TiZr2SiO8 (I-4, No. 82) | SevenNet-0 (machine-learned potential) (remark: without LO-TO splitting) | maximum zone-center phonon frequency (no LO-TO splitting): 807 cm-1
zinc telluride (P63mc, No. 186) | r2SCAN (remark: without LO-TO splitting) | maximum zone-center phonon frequency (no LO-TO splitting): 195 cm-1; vs experiment: ZnTe (F-43m): highest zone-centre phonon = 176.8 cm⁻¹ (inelastic neutron scattering at room temperature)